Calculated properties

Ca1 Ge1 N2 (#166) by PBEsol → heat of formation -0.26 eV/atom
AlB2-type titanium diboride (#191) by r2SCAN → heat of formation -1.11 eV/atom [experiment: formation enthalpy -1.012 eV/atom (298 K)]
beta-silicon nitride, initial structure: P63 by PBE (remark: doubtful: it includes the strain energy of another functional's geometry) → heat of formation -1.09 eV/atom [experiment: formation enthalpy -828 kJ/mol (powder, 298.15 K, fluorine combustion calorimetry)]
Ca2ZnAs2 (I4/mmm) by PET-OMat-S (machine-learned potential) → heat of formation -0.83 eV/atom